{"compound": "gallium antimonate (GaSbO4)", "space_group": "No. 14", "method": "HSE06", "computed direct band gap [eV]": 3.16, "computed electronic band gap E_g with SOC included [eV]": 3.16}
{"compound": "CuAlSiTe4", "space_group": "No. 7", "method": "HSE06", "computed direct band gap [eV]": 1.35}
{"compound": "Na8UO6", "space_group": "No. 148", "method": "HSE06", "computed direct band gap [eV]": 1.24}
{"compound": "W3Te2Se4", "space_group": "No. 63", "method": "HSE06", "computed direct band gap [eV]": 1.72, "computed electronic band gap E_g with SOC included [eV]": 1.26}
{"compound": "SbO(PO4)", "space_group": "C2/c", "method": "r2SCAN", "computed direct band gap [eV]": 3.65}
{"compound": "Lu2MnRhO6", "space_group": "No. 2", "method": "HSE06", "computed direct band gap [eV]": 2.37, "mass density [g/cm^3]": 9.16, "signed distance to the hull of all other phases (positive above) [meV/atom]": 38}
{"compound": "CaCu4O5", "space_group": "No. 59", "method": "r2SCAN+U+rVV10", "computed direct band gap [eV]": 1.69}
{"compound": "alpha-stannous sulfide", "method": "HSE06", "computed direct band gap [eV]": 1.48, "experimental value": "smallest direct gap 1.28 eV (orthorhombic puckered-layer (Pmcn), 300 K, polarized reflection/transmission)"}
{"compound": "2H-copper(I) chromite", "method": "r2SCAN+U", "computed direct band gap [eV]": 2.61, "experimental value": "CuCrO2 (R-3m): smallest direct gap 3.24 eV (powder, 295 K, diffuse reflectance)"}
{"compound": "BeGa2SiN4", "space_group": "No. 82", "method": "HSE06", "computed direct band gap [eV]": 4.70}
{"compound": "Bi3SbS6", "space_group": "No. 8", "method": "HSE06", "computed direct band gap [eV]": 1.88}
{"compound": "CsScSe2", "space_group": "No. 166", "method": "r2SCAN+rVV10", "computed direct band gap [eV]": 2.37}
{"compound": "OsInGa", "space_group": "No. 43", "method": "r2SCAN+rVV10", "computed direct band gap [eV]": 0.94}
{"compound": "Cd2Fe3RhO8", "space_group": "R-3m", "method": "r2SCAN+U", "computed direct band gap [eV]": 1.64, "computed electronic band gap E_g with SOC included [eV]": 1.58}
{"compound": "KAl7Si2F30", "space_group": "No. 148", "method": "HSE06", "computed direct band gap [eV]": 9.47}
{"compound": "CaSnF6", "space_group": "No. 84", "method": "HSE06", "computed direct band gap [eV]": 7.22}